Calculated properties

At the HSE06 level, MoPd (Pm-3m) (remark: doubtful: it includes the strain energy of another functional's geometry) shows an E_form of 0.58 eV/atom.
At the rVV10 level, CrBrI2 (Amm2) (remark: not the ground state) shows an E_form of -0.84 eV/atom.
At the PET-MAD-S 1.6 (machine-learned potential) level, Ti3NbCu2 (P4/mmm) (remark: without LO-TO splitting) shows an ω_max(Γ) of 277 cm^-1.
At the PET-OMat-S (machine-learned potential) level, CoPd3 (P63/mmc) shows a single-crystal elastic constant C44 of 36.25 GPa, a Hill-averaged Poisson ratio of 0.364, a longitudinal acoustic velocity (polycrystalline average) of 4.561 km/s, a transverse wave speed cT in a polycrystalline solid of 2.107 km/s and a Debye temperature from elastic wave velocities of 290.4 K.
According to MACE-MPA-0 (machine-learned potential), Sr2In6Si (P-3m1) has an E_form of -0.24 eV/atom.
At the r2SCAN+D3(BJ) level, CF5NS2 (P-1) (at 3 gigapascals) shows a computed lowest direct bandgap of 3.431 eV.
According to r²SCAN, Cs6H2ClF3 (Cm) has an E_form of -1.87 eV/atom.
According to HSE06, AlGaP2Te4Se4 (P1) (under uniaxial strain of -0.5% in the [100] direction) has a maximum first-shell bond length around selenium of 2.444 Å and an average strain perpendicular to the loading direction of 0.143 %.
At the HSE06 level, Hg7Al (Fm-3m) (keeping the Au7Al lattice) (remark: doubtful) shows a DOS within ~0.2 eV of EF of 0.258 states/eV per atom.
According to SevenNet-0 (machine-learned potential), BaNbP2O8 (P-3m1) (+3.38% shear, axes [0001] and [1-100]) has an E_strained − E_unstrained of 0.460 meV/atom and a shearing stress of 0.063 GPa.
At the r2SCAN+D3(BJ)-ATM level, C12H30I4N2 (C2/m) shows an atomic volume of 11.4 Å³ per atom. Experiment gives C12H30I4N2 (C2/m) a volume of 11.72 Å³/atom (295 K, diffraction).
According to MS2, MoNi9Sb2 (P4/mmm) has a DOS within ~0.4 eV of EF of 0.956 states/eV per atom.